Computed values

Crystal  Symmetry  Method  Remark  Result  experimental value
tetragonal Sr₂TiVO₆  P4/mmm  r2SCAN+U  -  largest site-resolved magnetic moment 0.83 μB; μ_0M_s 0.00 T; spin polarization ratio at the Fermi energy (absolute value) 0.0 %; energy change from FM to the most stable non-FM ordering -2 meV per magnetic atom  -
orthorhombic manganese sesquioxide  Fdd2  r2SCAN+rVV10  -  largest site-resolved magnetic moment 3.19 μB; μ_0M_s 0.00 T; energy change from FM to the most stable non-FM ordering -20 meV per magnetic atom  Mn2O3 (Pbca): ordered moment = 3.1 μB (for Mn, 2 K, neutron powder diffraction)
tetragonal Sr₂CrGeO₆  P4/mmm  r2SCAN+U  -  largest site-resolved magnetic moment 1.66 μB; μ_0M_s 0.00 T; energy change from FM to the most stable non-FM ordering -31 meV per magnetic atom  -
orthorhombic Ba₂Mn₂SbAs₃  Imm2  r2SCAN  -  largest site-resolved magnetic moment 4.01 μB; μ_0M_s 0.00 T; energy change from FM to the most stable non-FM ordering -415 meV per magnetic atom  -
tetragonal NaMnAs  P4/nmm  r2SCAN+rVV10  -  largest site-resolved magnetic moment 3.93 μB; μ_0M_s 0.00 T; energy change from FM to the most stable non-FM ordering -474 meV per magnetic atom  ordered moment = 4 μB (tetragonal Cu2Sb-type, powder, for Mn, neutron diffraction)
OsVF6  P-1  r2SCAN+U  -  largest site-resolved magnetic moment 1.70 μB; μ_0M_s 0.12 T  -
Li2MnSiO4  I-4  r2SCAN+U  -  largest site-resolved magnetic moment 4.03 μB; μ_0M_s 0.00 T; energy change from FM to the most stable non-FM ordering -4 meV per magnetic atom  -
trigonal Mg₄Ni₃O₅(OH)₂F₂  P3m1  r2SCAN+U  -  largest site-resolved magnetic moment 1.68 μB; μ_0M_s 0.00 T; spin polarization ratio at the Fermi energy (absolute value) 34 %  -
orthorhombic MnFeO₂(OH)₂  Fdd2  r2SCAN  -  largest site-resolved magnetic moment 3.78 μB; μ_0M_s 0.00 T; energy change from FM to the most stable non-FM ordering -152.7 meV per magnetic atom  -
Cs2AgF6  Cmcm  r2SCAN  the magnetic order is undecided  largest site-resolved magnetic moment 0.37 μB; μ_0M_s 0.07 T; energy change from FM to the most stable non-FM ordering 0.0 meV per magnetic atom  -
CrWO4  I41md  r2SCAN+U  -  largest site-resolved magnetic moment 2.47 μB; μ_0M_s 0.73 T; energy change from FM to the most stable non-FM ordering 15 meV per magnetic atom  -
tetragonal CsNiICl₂  P4/mmm  r2SCAN+U+rVV10  -  largest site-resolved magnetic moment 1.62 μB; μ_0M_s 0.00 T; energy change from FM to the most stable non-FM ordering -128 meV per magnetic atom  -
rhombohedral Cu₂NiSnS₅  R3m  r2SCAN  -  largest site-resolved magnetic moment 0.83 μB; μ_0M_s 0.00 T; spin polarization ratio at the Fermi energy (absolute value) 0.0 %; energy change from FM to the most stable non-FM ordering -4 meV per magnetic atom  -
tetragonal RbCrCl₃  I4/mcm  r2SCAN+U  -  largest site-resolved magnetic moment 3.48 μB; μ_0M_s 0.37 T; energy change from FM to the most stable non-FM ordering 6 meV per magnetic atom  -
tetragonal Fe₂HF₇  I4₁md  r2SCAN+U  -  largest site-resolved magnetic moment 4.08 μB; μ_0M_s 0.00 T; energy change from FM to the most stable non-FM ordering -88 meV per magnetic atom  -
cubic Na₆NiCl₈  Fm-3m  r2SCAN+U  -  largest site-resolved magnetic moment 1.70 μB; μ_0M_s 0.00 T; energy change from FM to the most stable non-FM ordering -1 meV per magnetic atom  -